Computed values

Within PBEsol+D3(BJ), Zn [R-3m, No. 166] is found to have a calculated E_gap of 0.00 eV. Measurements on Zn (phase not stated) find a band gap of 0 eV (a metal, no gap).

ordered Sn0.5Ge0.5O [P4/nmm, No. 129] (+1.6% biaxial strain in the (001) plane, other dimensions held) was studied in HSE06@PBE, where its calculated E_gap equals 1.79 eV.

Within PBEsol, fluorite-type LuH2 [Fm-3m, No. 225] (-3% biaxial strain in the (001) plane) is found to have a calculated E_gap of 0.00 eV. Experimentally, unstrained LuH2 (Fm-3m) has a band gap of 0 eV (a metal, no gap).

Within LDA, C14 ZrMn2 [P63/mmc] (spins ferromagnetic) is found to have a calculated E_gap of 0.00 eV.

RbOH [Cmcm, No. 63] (+2% biaxial strain in the (001) plane) was studied in PW91, where its calculated E_gap equals 2.84 eV.

vacancy-ordered double perovskite Rb2WCl6 [Fm-3m, No. 225] (-3% biaxial strain in the (111) plane, other dimensions held) was studied in r²SCAN, where its calculated E_gap equals 0.00 eV.

SnO [Cmc21, No. 36] was studied in HSE06, where its calculated E_gap equals 2.11 eV. When SnO (P4/nmm) is measured, the band gap is 0.7 eV.

Within PW91, TiNiSi4 [F222, No. 22] (at 20 GPa) is found to have a calculated E_gap of 0.00 eV.

ordered Ge0.25Si0.75 [P2/m, No. 10] (+1% uniaxial strain along [100], other dimensions held) was studied in HSE06@PBE, where its calculated E_gap equals 0.77 eV.

Ba2SrTi3O9 [Cm, No. 8] was studied in rSCAN, where its calculated E_gap equals 2.54 eV.

Within PBEsol, cubic perovskite LiTaO3 is found to have a calculated E_gap of 2.28 eV. In the lab, LiTaO3 (R3c) shows a band gap of 4.6 eV.

tetragonal BaO2 [I4/mmm, No. 139] (-1.6% biaxial strain in the (100) plane) was studied in PBEsol, where its calculated E_gap equals 2.02 eV.

Pb2ZrSnO6 [P4mm] was studied in revTPSS, where its calculated E_gap equals 2.37 eV.

PtNi2 [I4/mmm, No. 139] was studied in LDA, where its calculated E_gap equals 0.00 eV.

Within PBE0, Na2MnCl4 [Pbam] (spins alternating (010) planes) is found to have a calculated E_gap of 5.93 eV.

A sheet of ZrSnS4 (+1.5% uniaxial strain in its plane, at right angles to a shortest lattice vector) was studied in WC, where its calculated E_gap equals 0.17 eV.